First-principles data

Compound	Space group	System	Method	Ionization energy [eV]	measured
HgCdSeTe	R3m	(11-20) surface, 4.6 Å film	PBE	5.39	-
Na3HF2	C2/m	(100) facet, 15.1 Å slab	PBE	4.49	-
2H beta-GaSe	-	isolated sheet, number of layers: 2	LDA	5.48	GaSe (P-6m2): ionisation energy = 5.4 eV (ultraviolet photoemission in ultrahigh vacuum)
rocksalt CdS	Fm-3m	(001) facet, 10.8 Å slab	vdW-DF2	5.42	CdS (phase not stated): ionisation energy = 7.26 eV (photothreshold)